Relaxed structures from a DFT study of Ru on Dy's site in Dy2O3 (Ia-3)

They can include metastable forms and reference structures, such as a clean host or a free molecule. Learned potentials proposed many of the starting structures, and made any amorphous part.

A periodic cell (Dy31O48Ru, charge +5), relaxed in DD-RSH-CAM with forces of up to 0.12 eV/Å left:
80
Lattice="0 0 -10.5989 0 10.5989 0 10.5989 0 0" pbc="T T T"
Dy 7.88 2.339 -10.579
Dy 10.589 5.301 -10.597
Dy 2.687 3.028 -10.523
O 9.345 9.445 -9.946
O 3.815 1.376 -9.569
O 6.81 3.917 -9.57
O 1.476 6.755 -9.549
O 9.938 1.245 -9.443
O 1.146 9.94 -9.354
O 1.019 3.825 -9.223
O 6.334 6.816 -9.246
O 4.128 9.107 -9.228
O 6.744 1.052 -9.113
O 3.909 4.249 -9.1
O 9.22 6.464 -9.103
Dy 5.317 2.677 -8.267
Dy 0.012 7.891 -8.262
Dy 3.017 0.077 -7.901
Dy 2.321 5.33 -7.924
Dy 7.605 5.331 -7.936
Dy 8.252 10.58 -7.889
Dy 0.064 2.699 -7.57
Dy 5.258 7.937 -7.614
O 1.365 1.032 -6.774
O 9.237 4.257 -6.812
O 3.9 6.361 -6.777
O 9.538 9.115 -6.754
O 6.673 9.572 -6.821
O 4.238 1.5 -6.679
O 6.351 3.823 -6.687
O 1.02 6.824 -6.682
O 9.093 1.372 -6.462
O 1.489 3.921 -6.351
O 6.768 6.69 -6.359
O 3.775 9.249 -6.344
Dy 5.288 -0.001 -5.296
Dy 10.589 0.003 -5.299
Dy 2.664 2.332 -5.27
Dy 7.927 2.985 -5.328
Dy 5.289 5.302 -5.299
Dy 10.589 5.302 -5.298
Dy 2.654 7.618 -5.267
Dy 7.914 8.27 -5.326
O 6.803 1.353 -4.255
O 3.812 3.912 -4.239
O 9.089 6.682 -4.247
O 1.483 9.231 -4.137
O 9.56 3.78 -3.915
O 4.23 6.778 -3.91
O 6.342 9.1 -3.917
O 3.906 1.032 -3.776
O 1.04 1.487 -3.845
O 6.679 4.241 -3.821
O 1.342 6.346 -3.784
O 9.214 9.572 -3.824
Dy 5.321 2.665 -2.982
Dy 10.513 7.904 -3.027
Dy 2.327 0.022 -2.709
Dy 2.974 5.271 -2.663
Dy 8.259 5.273 -2.673
Dy 7.561 10.526 -2.696
Dy 10.569 2.711 -2.336
Dy 5.259 7.927 -2.329
O 1.36 4.139 -1.494
O 6.67 6.354 -1.5
O 3.835 9.552 -1.484
O 6.452 1.497 -1.368
O 4.245 3.788 -1.35
O 9.56 6.776 -1.374
O 9.435 0.658 -1.245
O 0.651 9.355 -1.155
O 9.104 3.846 -1.05
O 3.766 6.684 -1.028
O 6.765 9.225 -1.028
O 1.237 1.154 -0.659
Dy 7.892 7.571 -0.075
Dy 5.289 0.001 0
Ru 10.59 0.001 0
Dy 5.289 5.303 0
Dy 2.7 8.265 -0.02

A periodic cell (Dy31O48Ru, charge +5), relaxed in DD-RSH-CAM:
80
Lattice="0 0 -10.5989 0 10.5989 0 10.5989 0 0" pbc="T T T"
Dy 7.805 2.415 -10.583
Dy 5.285 5.342 -10.592
Dy 10.581 5.3 -10.588
Dy 2.702 8.251 -10.591
Ru 0.102 10.387 -10.554
Dy 5.279 10.594 -10.597
Dy 2.707 3.082 -10.524
O 9.312 9.427 -9.833
O 3.772 1.381 -9.598
O 6.783 3.95 -9.56
O 9.895 1.363 -9.52
O 1.472 6.713 -9.539
O 0.997 3.79 -9.221
O 6.343 6.845 -9.241
O 4.159 9.127 -9.215
O 1.211 9.771 -9.248
O 6.742 1.079 -9.11
O 3.909 4.267 -9.092
O 9.213 6.445 -9.114
Dy 5.292 2.683 -8.257
Dy 10.597 7.899 -8.262
Dy 2.997 0.074 -7.903
Dy 2.307 5.323 -7.916
Dy 7.597 5.354 -7.932
Dy 8.198 10.537 -7.871
Dy 5.247 7.939 -7.609
Dy 0.062 2.711 -7.534
O 9.224 4.267 -6.814
O 3.894 6.359 -6.785
O 6.653 9.56 -6.808
O 1.357 1.042 -6.745
O 4.229 1.506 -6.685
O 6.337 3.83 -6.697
O 1.024 6.826 -6.679
O 9.514 9.101 -6.714
O 9.076 1.366 -6.497
O 1.474 3.932 -6.324
O 6.765 6.698 -6.347
O 3.759 9.252 -6.345
Dy 5.273 0.005 -5.306
Dy 2.659 2.328 -5.271
Dy 7.907 2.991 -5.345
Dy 5.281 5.307 -5.301
Dy 10.571 5.341 -5.312
Dy 2.645 7.611 -5.276
Dy 7.907 8.265 -5.3
Dy 10.574 10.594 -5.298
O 6.792 1.359 -4.271
O 3.806 3.917 -4.239
O 9.079 6.698 -4.23
O 1.461 9.213 -4.177
O 9.545 3.807 -3.953
O 4.227 6.787 -3.916
O 6.325 9.111 -3.919
O 3.916 1.033 -3.788
O 1.048 1.469 -3.829
O 6.672 4.244 -3.833
O 1.333 6.343 -3.779
O 9.216 9.603 -3.764
Dy 5.31 2.675 -2.992
Dy 10.52 7.903 -2.999
Dy 2.98 5.288 -2.667
Dy 8.241 5.291 -2.674
Dy 7.523 10.535 -2.705
Dy 2.354 10.561 -2.747
Dy 10.583 2.792 -2.423
Dy 5.26 7.929 -2.321
O 1.371 4.151 -1.494
O 6.669 6.361 -1.494
O 3.855 9.545 -1.477
O 9.572 0.718 -1.385
O 6.446 1.507 -1.375
O 4.268 3.811 -1.351
O 9.542 6.751 -1.373
O 0.805 9.212 -1.159
O 9.104 3.825 -1.076
O 3.768 6.679 -1.036
O 6.752 9.235 -1.038
O 1.433 1.1 -0.691
Dy 7.905 7.6 -0.072

A periodic cell (Dy31O48Ru, charge +4, net moment 1 μB), relaxed in DD-RSH-CAM with forces of up to 0.16 eV/Å left:
80
Lattice="0 0 -10.5989 0 10.5989 0 10.5989 0 0" pbc="T T T"
Dy 7.942 2.302 -10.58
Dy 2.712 8.269 -10.573
Dy 2.704 3.063 -10.531
Ru 10.471 10.561 -10.445
O 9.215 9.393 -9.769
O 3.776 1.37 -9.602
O 6.829 3.918 -9.571
O 1.482 6.732 -9.556
O 9.82 1.282 -9.331
O 6.347 6.824 -9.254
O 1.168 9.775 -9.269
O 1.033 3.837 -9.231
O 4.173 9.114 -9.222
O 6.719 1.054 -9.11
O 3.926 4.261 -9.114
O 9.225 6.438 -9.125
Dy 5.321 2.672 -8.287
Dy 0.005 7.924 -8.28
Dy 7.615 5.324 -7.956
Dy 2.985 0.058 -7.926
Dy 2.316 5.327 -7.941
Dy 8.272 10.591 -7.899
Dy 0.067 2.677 -7.591
Dy 5.281 7.943 -7.613
O 1.38 1.047 -6.753
O 9.245 4.246 -6.832
O 3.914 6.359 -6.791
O 6.677 9.561 -6.822
O 4.242 1.5 -6.699
O 6.349 3.814 -6.697
O 1.038 6.824 -6.687
O 9.542 9.116 -6.723
O 9.11 1.376 -6.424
O 1.503 3.924 -6.361
O 6.783 6.682 -6.368
O 3.778 9.252 -6.347
Dy 5.324 0.005 -5.322
Dy 10.586 0.008 -5.309
Dy 2.676 2.341 -5.297
Dy 7.933 2.988 -5.344
Dy 0.002 5.295 -5.333
Dy 5.303 5.304 -5.312
Dy 2.67 7.603 -5.292
Dy 7.917 8.283 -5.324
O 9.094 6.665 -4.273
O 6.834 1.359 -4.247
O 3.832 3.915 -4.244
O 1.499 9.22 -4.16
O 9.555 3.783 -3.936
O 4.243 6.778 -3.917
O 6.35 9.117 -3.915
O 3.947 1.039 -3.809
O 1.072 1.486 -3.837
O 6.692 4.252 -3.825
O 1.354 6.327 -3.808
O 9.222 9.559 -3.844
Dy 10.518 7.888 -3.088
Dy 5.348 2.668 -2.988
Dy 2.404 0.012 -2.786
Dy 2.986 5.273 -2.669
Dy 8.266 5.293 -2.675
Dy 7.618 10.543 -2.664
Dy 10.527 2.706 -2.366
Dy 5.276 7.941 -2.329
O 1.361 4.111 -1.507
O 6.687 6.368 -1.509
O 3.828 9.549 -1.477
O 6.451 1.499 -1.368
O 4.263 3.795 -1.365
O 9.601 6.826 -1.383
O 9.449 0.818 -1.26
O 0.652 9.216 -1.16
O 9.093 3.894 -1.063
O 3.782 6.678 -1.036
O 6.758 9.23 -1.043
O 1.381 1.063 -0.716
Dy 7.913 7.598 -0.063
Dy 5.307 0.011 -0.001
Dy 5.32 5.304 -0.009
Dy 10.592 5.305 -0.002

A periodic cell (Dy31O48Ru, charge +4, net moment 3 μB), relaxed in DD-RSH-CAM with forces of up to 0.25 eV/Å left:
80
Lattice="0 0 -10.5989 0 10.5989 0 10.5989 0 0" pbc="T T T"
Dy 7.948 2.316 -10.576
Dy 2.714 8.27 -10.574
Dy 2.692 3.056 -10.534
Ru 10.464 10.545 -10.426
O 9.208 9.374 -9.744
O 3.783 1.376 -9.606
O 6.829 3.92 -9.573
O 1.485 6.732 -9.553
O 9.809 1.273 -9.324
O 6.344 6.822 -9.254
O 1.173 9.78 -9.271
O 1.03 3.835 -9.231
O 4.177 9.117 -9.225
O 6.725 1.059 -9.111
O 3.922 4.261 -9.117
O 9.224 6.433 -9.123
Dy 5.319 2.674 -8.291
Dy 0.005 7.919 -8.278
Dy 7.613 5.325 -7.956
Dy 2.987 0.063 -7.931
Dy 2.319 5.327 -7.941
Dy 8.266 10.588 -7.891
Dy 0.065 2.673 -7.592
Dy 5.277 7.942 -7.615
O 1.381 1.045 -6.754
O 9.241 4.244 -6.837
O 3.914 6.36 -6.791
O 6.672 9.557 -6.818
O 4.244 1.501 -6.703
O 6.349 3.814 -6.696
O 1.039 6.825 -6.685
O 9.546 9.113 -6.717
O 9.111 1.375 -6.419
O 1.5 3.923 -6.364
O 6.781 6.683 -6.367
O 3.777 9.254 -6.349
Dy 5.318 0.008 -5.325
Dy 10.591 0.009 -5.303
Dy 2.679 2.344 -5.301
Dy 7.935 2.989 -5.342
Dy 5.3 5.304 -5.311
Dy 10.597 5.297 -5.339
Dy 2.669 7.608 -5.289
Dy 7.918 8.281 -5.327
O 9.091 6.666 -4.277
O 6.831 1.357 -4.25
O 3.834 3.915 -4.242
O 1.498 9.22 -4.147
O 9.553 3.793 -3.942
O 4.244 6.782 -3.918
O 6.351 9.123 -3.917
O 3.945 1.043 -3.804
O 1.077 1.498 -3.848
O 6.689 4.25 -3.826
O 1.354 6.322 -3.813
O 9.224 9.556 -3.841
Dy 10.521 7.883 -3.086
Dy 5.351 2.667 -2.985
Dy 2.394 0.022 -2.776
Dy 2.99 5.276 -2.669
Dy 8.261 5.295 -2.679
Dy 7.617 10.539 -2.676
Dy 10.55 2.73 -2.377
Dy 5.273 7.945 -2.329
O 1.368 4.127 -1.507
O 6.684 6.369 -1.509
O 3.826 9.552 -1.477
O 6.476 1.501 -1.369
O 4.261 3.789 -1.363
O 9.594 6.82 -1.384
O 9.504 0.821 -1.257
O 9.099 3.894 -1.071
O 0.623 9.166 -1.133
O 3.784 6.679 -1.035
O 6.762 9.233 -1.048
O 1.351 1.055 -0.741
Dy 7.913 7.6 -0.062
Dy 5.31 0.016 -0.004
Dy 5.317 5.301 -0.012
Dy 10.594 5.309 -0.003

A periodic cell (Dy31O48Ru, charge +3, net moment 4 μB), relaxed in DD-RSH-CAM with forces of up to 0.11 eV/Å left:
80
Lattice="0 0 -10.5989 0 10.5989 0 10.5989 0 0" pbc="T T T"
Dy 7.933 2.294 -10.579
Dy 2.655 2.99 -10.547
O 9.307 9.386 -9.809
O 3.842 1.382 -9.561
O 6.823 3.915 -9.565
O 1.48 6.757 -9.552
O 9.773 1.331 -9.401
O 6.349 6.822 -9.251
O 1.044 3.845 -9.224
O 4.114 9.099 -9.238
O 1.187 9.943 -9.228
O 6.718 1.041 -9.114
O 3.918 4.251 -9.108
O 9.22 6.417 -9.108
Dy 5.328 2.672 -8.289
Dy 10.577 7.89 -8.298
Dy 8.308 10.579 -7.964
Dy 3.08 0.081 -7.891
Dy 2.319 5.321 -7.934
Dy 7.61 5.314 -7.945
Dy 0.05 2.664 -7.618
Dy 5.279 7.938 -7.616
O 1.379 1 -6.815
O 9.247 4.248 -6.823
O 3.913 6.359 -6.78
O 6.684 9.559 -6.833
O 4.269 1.506 -6.663
O 6.362 3.815 -6.685
O 1.03 6.816 -6.681
O 9.56 9.107 -6.742
O 9.116 1.364 -6.444
O 1.497 3.905 -6.358
O 6.782 6.682 -6.361
O 3.803 9.242 -6.333
Dy 2.661 2.313 -5.27
Dy 7.952 2.978 -5.327
Dy -0.001 5.295 -5.293
Dy 5.302 5.295 -5.303
Dy 2.65 7.619 -5.27
Dy 7.947 8.278 -5.33
Dy 0 10.592 -5.301
Dy 5.316 10.594 -5.284
O 3.812 3.907 -4.251
O 6.825 1.35 -4.244
O 9.11 6.684 -4.244
O 1.494 9.235 -4.146
O 1.04 1.492 -3.883
O 9.561 3.773 -3.922
O 4.238 6.773 -3.921
O 6.363 9.092 -3.927
O 3.914 1.033 -3.766
O 6.68 4.237 -3.82
O 1.355 6.357 -3.774
O 9.226 9.56 -3.834
Dy 5.322 2.648 -2.983
Dy 10.543 7.944 -2.978
Dy 2.981 5.261 -2.667
Dy 8.279 5.278 -2.671
Dy 7.594 10.532 -2.671
Dy 2.276 0.03 -2.629
Dy 10.579 2.66 -2.295
Dy 5.291 7.929 -2.337
O 1.364 4.171 -1.498
O 6.679 6.351 -1.501
O 3.877 9.541 -1.507
O 6.431 1.484 -1.371
O 4.244 3.777 -1.358
O 9.556 6.762 -1.376
O 9.353 0.774 -1.328
O 0.82 9.3 -1.151
O 9.104 3.865 -1.052
O 3.781 6.668 -1.048
O 6.761 9.217 -1.043
O 1.261 1.252 -0.798
Ru 10.517 0.064 -0.057
Dy 7.938 7.611 -0.062
Dy 2.698 8.241 -0.076
Dy 5.298 0.001 -0.015
Dy 5.312 5.286 -0.005
Dy 10.59 5.288 -0.011

A periodic cell (Dy31O48Ru, charge +2, net moment 3 μB), relaxed in DD-RSH-CAM with forces of up to 0.12 eV/Å left:
80
Lattice="0 0 -10.5989 0 10.5989 0 10.5989 0 0" pbc="T T T"
Dy 7.968 2.264 -10.575
Dy 2.648 2.986 -10.541
O 9.296 9.366 -9.811
O 3.839 1.38 -9.563
O 6.829 3.912 -9.564
O 1.495 6.727 -9.562
O 9.807 1.301 -9.368
O 1.232 9.807 -9.3
O 1.037 3.84 -9.221
O 6.356 6.821 -9.249
O 4.165 9.107 -9.236
O 6.727 1.038 -9.105
O 3.921 4.248 -9.104
O 9.233 6.432 -9.11
Dy 5.322 2.663 -8.286
Dy 0.026 7.969 -8.338
Dy 2.985 0.059 -7.952
Dy 7.616 5.321 -7.951
Dy 8.334 10.571 -7.971
Dy 2.315 5.322 -7.938
Dy 0.058 2.649 -7.615
Dy 5.277 7.949 -7.62
O 1.379 1.038 -6.761
O 9.245 4.241 -6.824
O 3.917 6.359 -6.787
O 6.685 9.562 -6.833
O 4.247 1.497 -6.68
O 6.358 3.814 -6.683
O 1.036 6.83 -6.69
O 9.56 9.102 -6.731
O 9.106 1.365 -6.435
O 1.496 3.921 -6.353
O 6.782 6.68 -6.361
O 3.776 9.246 -6.36
Dy 5.298 -0.001 -5.302
Dy 10.597 0 -5.302
Dy 2.662 2.315 -5.279
Dy 7.948 2.981 -5.323
Dy 5.298 5.298 -5.302
Dy 10.597 5.3 -5.302
Dy 2.649 7.617 -5.28
Dy 7.935 8.284 -5.326
O 9.1 6.678 -4.25
O 6.82 1.352 -4.244
O 3.813 3.918 -4.242
O 1.49 9.233 -4.169
O 1.037 1.496 -3.873
O 9.561 3.768 -3.915
O 4.239 6.783 -3.921
O 6.349 9.101 -3.924
O 3.911 1.037 -3.771
O 6.679 4.24 -3.818
O 1.351 6.357 -3.78
O 9.217 9.559 -3.842
Dy 5.32 2.65 -2.984
Dy 10.539 7.949 -2.989
Dy 2.98 5.278 -2.652
Dy 8.282 5.275 -2.665
Dy 7.611 10.54 -2.653
Dy 2.263 0.026 -2.633
Dy 10.569 2.629 -2.266
Dy 5.273 7.936 -2.318
O 1.364 4.165 -1.494
O 6.676 6.351 -1.501
O 3.869 9.561 -1.498
O 6.431 1.491 -1.368
O 4.24 3.777 -1.355
O 9.559 6.759 -1.383
O 9.364 0.791 -1.304
O 0.789 9.297 -1.235
O 9.101 3.871 -1.041
O 3.767 6.686 -1.039
O 6.758 9.218 -1.042
O 1.301 1.233 -0.793
Dy 7.948 7.611 -0.061
Ru -0.001 0 -0.002
Dy 5.299 -0.001 -0.002
Dy 5.299 5.299 -0.003
Dy 10.598 5.299 -0.003
Dy 2.628 8.334 -0.03

A periodic cell (Dy31O48Ru, charge +1, net moment 2 μB), relaxed in DD-RSH-CAM:
80
Lattice="0 0 -10.5989 0 10.5989 0 10.5989 0 0" pbc="T T T"
Dy 7.984 2.261 -10.571
Dy 2.634 2.97 -10.566
O 9.266 9.338 -9.742
O 3.827 1.376 -9.558
O 6.821 3.916 -9.56
O 1.494 6.712 -9.565
O 9.734 1.337 -9.337
O 1.261 9.737 -9.267
O 1.042 3.828 -9.224
O 6.357 6.819 -9.246
O 4.185 9.107 -9.239
O 6.71 1.036 -9.105
O 3.918 4.242 -9.106
O 9.235 6.414 -9.11
Dy 5.319 2.655 -8.29
Dy 0.029 7.985 -8.34
Dy 2.969 0.034 -7.966
Dy 7.62 5.316 -7.958
Dy 8.337 10.571 -7.989
Dy 2.309 5.321 -7.946
Dy 0.033 2.635 -7.631
Dy 5.281 7.955 -7.624
O 1.376 1.043 -6.773
O 9.241 4.241 -6.821
O 3.92 6.357 -6.789
O 6.681 9.557 -6.825
O 4.241 1.495 -6.681
O 6.356 3.812 -6.681
O 1.04 6.822 -6.685
O 9.561 9.103 -6.716
O 9.106 1.362 -6.415
O 1.495 3.92 -6.358
O 6.786 6.678 -6.361
O 3.78 9.242 -6.361
Dy -0.001 -0.001 -5.302
Dy 5.298 0 -5.302
Dy 2.653 2.311 -5.281
Dy 7.954 2.978 -5.319
Dy 5.299 5.3 -5.301
Dy 10.598 5.298 -5.302
Dy 2.642 7.621 -5.286
Dy 7.943 8.287 -5.322
O 6.818 1.356 -4.243
O 3.811 3.92 -4.244
O 9.102 6.678 -4.247
O 1.491 9.236 -4.189
O 1.035 1.495 -3.888
O 9.556 3.775 -3.918
O 4.239 6.787 -3.923
O 6.354 9.103 -3.923
O 3.915 1.041 -3.779
O 6.677 4.24 -3.814
O 1.355 6.358 -3.783
O 9.221 9.556 -3.832
Dy 5.315 2.643 -2.98
Dy 10.562 7.964 -2.972
Dy 8.287 5.279 -2.658
Dy 2.26 0.027 -2.615
Dy 2.976 5.282 -2.647
Dy 7.628 10.562 -2.637
Dy 10.569 2.613 -2.264
Dy 5.279 7.944 -2.314
O 1.361 4.185 -1.494
O 6.677 6.355 -1.497
O 3.886 9.562 -1.499
O 6.412 1.491 -1.365
O 4.239 3.78 -1.359
O 9.555 6.769 -1.379
O 9.335 0.861 -1.337
O 0.863 9.261 -1.267
O 9.101 3.886 -1.039
O 3.775 6.682 -1.045
O 6.769 9.222 -1.045
O 1.331 1.26 -0.861
Ru -0.001 0.001 -0.002
Dy 5.298 0 -0.003
Dy 5.298 5.299 -0.002
Dy 10.597 5.299 -0.002
Dy 7.963 7.629 -0.039
Dy 2.612 8.337 -0.032

A periodic cell (Dy31O48Ru, net moment 1 μB), relaxed in DD-RSH-CAM with forces of up to 0.13 eV/Å left:
80
Lattice="0 0 -10.5989 0 10.5989 0 10.5989 0 0" pbc="T T T"
Dy 8.001 2.248 -10.577
Dy 2.625 2.964 -10.578
O 9.213 9.298 -9.697
O 3.828 1.376 -9.562
O 6.816 3.916 -9.564
O 1.497 6.699 -9.573
O 9.667 1.402 -9.289
O 1.045 3.827 -9.226
O 6.36 6.814 -9.247
O 4.21 9.109 -9.24
O 1.301 9.688 -9.225
O 6.698 1.028 -9.108
O 3.925 4.245 -9.106
O 9.232 6.388 -9.116
Dy 0.025 7.997 -8.359
Dy 5.317 2.647 -8.3
Dy 2.966 0.025 -7.978
Dy 2.306 5.314 -7.955
Dy 7.619 5.306 -7.965
Dy 8.352 10.583 -8.006
Dy 0.021 2.624 -7.639
Dy 5.285 7.955 -7.627
O 1.377 1.043 -6.776
O 9.238 4.239 -6.82
O 3.924 6.349 -6.798
O 6.681 9.552 -6.828
O 4.248 1.498 -6.681
O 6.353 3.807 -6.682
O 1.041 6.816 -6.69
O 9.564 9.097 -6.714
O 9.109 1.364 -6.386
O 1.503 3.925 -6.354
O 6.79 6.672 -6.364
O 3.784 9.236 -6.367
Dy 2.651 2.301 -5.287
Dy 7.955 2.977 -5.318
Dy 0 5.295 -5.306
Dy 5.3 5.296 -5.306
Dy 2.642 7.615 -5.298
Dy 7.947 8.29 -5.325
Dy 0 10.594 -5.308
Dy 5.299 10.596 -5.308
O 3.81 3.92 -4.252
O 9.096 6.667 -4.261
O 6.814 1.356 -4.247
O 1.489 9.227 -4.227
O 1.033 1.493 -3.9
O 9.555 3.774 -3.923
O 4.244 6.786 -3.932
O 6.348 9.095 -3.934
O 3.917 1.038 -3.787
O 6.674 4.24 -3.814
O 1.36 6.354 -3.793
O 9.221 9.55 -3.838
Dy 5.309 2.636 -2.987
Dy 10.574 7.968 -2.975
Dy 2.979 5.283 -2.651
Dy 8.293 5.28 -2.66
Dy 2.246 0.011 -2.607
Dy 7.632 10.566 -2.635
Dy 10.575 2.596 -2.254
Dy 5.282 7.944 -2.315
O 1.366 4.206 -1.498
O 6.672 6.345 -1.507
O 3.9 9.563 -1.507
O 9.296 0.906 -1.39
O 6.389 1.485 -1.375
O 4.239 3.78 -1.366
O 9.555 6.764 -1.387
O 0.933 9.188 -1.326
O 3.78 6.676 -1.053
O 6.769 9.216 -1.052
O 9.099 3.892 -1.042
O 1.384 1.293 -0.916
Dy 5.298 5.298 -0.006
Dy 10.597 5.294 -0.007
Dy 7.973 7.628 -0.038
Dy 2.598 8.344 -0.035
Ru -0.001 10.595 -0.008
Dy 5.298 10.597 -0.009

A periodic cell (Dy31O48Ru, charge -1), relaxed in DD-RSH-CAM:
80
Lattice="0 0 -10.5989 0 10.5989 0 10.5989 0 0" pbc="T T T"
Dy 8.008 2.252 -10.591
Dy 2.624 2.963 -10.588
O 3.823 1.379 -9.55
O 6.809 3.918 -9.56
O 1.493 6.685 -9.566
O 9.131 9.241 -9.603
O 9.6 1.466 -9.244
O 1.05 3.825 -9.222
O 6.352 6.805 -9.238
O 4.238 9.112 -9.231
O 6.684 1.036 -9.107
O 3.931 4.256 -9.095
O 9.227 6.357 -9.117
O 1.355 9.6 -9.135
Dy 5.312 2.648 -8.298
Dy 0.008 8.009 -8.35
Dy 2.962 0.014 -7.977
Dy 2.302 5.313 -7.952
Dy 7.617 5.302 -7.965
Dy 8.343 10.587 -8.013
Dy 0.014 2.624 -7.638
Dy 5.299 7.964 -7.622
O 1.379 1.05 -6.776
O 9.234 4.244 -6.809
O 3.927 6.356 -6.797
O 6.679 9.559 -6.811
O 4.254 1.506 -6.669
O 6.354 3.805 -6.674
O 1.039 6.81 -6.683
O 9.564 9.106 -6.688
O 9.113 1.37 -6.362
O 6.791 6.67 -6.356
O 3.791 9.234 -6.357
O 1.505 3.932 -6.345
Dy 5.298 0 -5.301
Dy 10.597 0 -5.301
Dy 2.647 2.304 -5.286
Dy 7.961 2.978 -5.304
Dy 0 5.3 -5.302
Dy 5.296 5.298 -5.303
Dy 2.634 7.617 -5.299
Dy 7.95 8.295 -5.319
O 9.09 6.666 -4.258
O 6.806 1.363 -4.247
O 3.804 3.927 -4.246
O 1.484 9.229 -4.244
O 1.033 1.493 -3.916
O 9.557 3.789 -3.922
O 4.243 6.793 -3.93
O 6.343 9.09 -3.934
O 3.917 1.04 -3.791
O 6.67 4.244 -3.809
O 1.362 6.353 -3.795
O 9.218 9.546 -3.827
Dy 5.3 2.635 -2.984
Dy 10.586 7.973 -2.965
Dy 2.251 0.01 -2.591
Dy 2.979 5.297 -2.639
Dy 8.294 5.283 -2.649
Dy 7.635 10.586 -2.628
Dy 10.588 2.59 -2.256
Dy 5.282 7.951 -2.305
O 9.24 1 -1.47
O 1.369 4.241 -1.488
O 6.666 6.343 -1.51
O 3.913 9.565 -1.495
O 6.356 1.485 -1.372
O 4.243 3.791 -1.367
O 9.545 6.775 -1.382
O 0.998 9.132 -1.36
O 6.773 9.219 -1.055
O 1.465 1.357 -1
O 9.105 3.913 -1.036
O 3.788 6.679 -1.042
Dy 5.299 -0.001 -0.001
Ru 10.597 0.001 -0.002
Dy 0 5.3 -0.003
Dy 5.299 5.298 -0.004
Dy 7.972 7.636 -0.015
Dy 2.588 8.345 -0.015

A periodic cell (Dy31O48Ru, charge -3, net moment 2 μB), relaxed in DD-RSH-CAM:
80
Lattice="0 0 -10.5989 0 10.5989 0 10.5989 0 0" pbc="T T T"
Dy 7.942 7.612 -10.585
Dy 2.628 8.308 -10.578
Dy 5.336 10.592 -10.597
Dy 2.55 2.92 -10.492
Ru 0.565 0.572 -10.033
O 3.947 1.413 -9.593
O 6.795 3.926 -9.569
O 1.491 6.686 -9.555
O 8.89 9.095 -9.357
O 9.415 1.615 -9.17
O 1.005 3.949 -9.185
O 6.316 6.775 -9.228
O 4.286 9.143 -9.22
O 6.686 1.045 -9.106
O 3.922 4.256 -9.07
O 9.213 6.304 -9.119
O 1.43 9.413 -8.982
Dy 5.332 2.646 -8.306
Dy 10.548 7.989 -8.307
Dy 8.308 0.019 -7.969
Dy 2.919 0.106 -8.048
Dy 2.293 5.333 -7.953
Dy 7.624 5.279 -7.962
Dy 0.106 2.55 -7.679
Dy 5.296 7.983 -7.617
O 9.237 4.239 -6.806
O 3.939 6.361 -6.793
O 6.67 9.568 -6.786
O 1.413 1.007 -6.652
O 4.257 1.529 -6.676
O 6.361 3.806 -6.66
O 1.028 6.794 -6.673
O 9.565 9.105 -6.619
O 6.797 6.668 -6.357
O 3.792 9.238 -6.362
O 9.141 1.38 -6.313
O 1.528 3.923 -6.343
Dy 10.591 0.001 -5.264
Dy 2.646 2.293 -5.267
Dy 7.982 2.983 -5.302
Dy 5.3 5.299 -5.299
Dy 10.595 5.278 -5.327
Dy 2.636 7.624 -5.322
Dy 7.949 8.291 -5.305
Dy 5.27 10.596 -5.32
O 6.774 1.371 -4.283
O 9.082 6.643 -4.281
O 1.48 9.213 -4.296
O 3.805 3.939 -4.238
O 6.317 9.082 -3.956
O 1.043 1.492 -3.913
O 9.568 3.813 -3.928
O 4.242 6.797 -3.931
O 3.925 1.029 -3.805
O 6.668 4.243 -3.801
O 1.372 6.316 -3.825
O 9.205 9.518 -3.787
Dy 5.278 2.637 -2.975
Dy 0.014 7.942 -2.988
Dy 7.612 0.014 -2.657
Dy 2.983 5.297 -2.616
Dy 8.29 5.294 -2.649
Dy 2.291 10.548 -2.611
Dy 0.02 2.63 -2.29
Dy 5.293 7.949 -2.308
O 9.096 1.242 -1.708
O 1.38 4.286 -1.456
O 6.643 6.318 -1.516
O 1.242 8.889 -1.505
O 3.979 9.565 -1.494
O 6.303 1.481 -1.386
O 4.24 3.793 -1.362
O 9.518 6.812 -1.394
O 1.617 1.429 -1.186
O 6.812 9.205 -1.081
O 9.104 3.98 -1.034
O 3.812 6.67 -1.031
Dy 7.988 2.291 -0.051
Dy 0.001 5.336 -0.009
Dy 5.278 5.272 -0.003
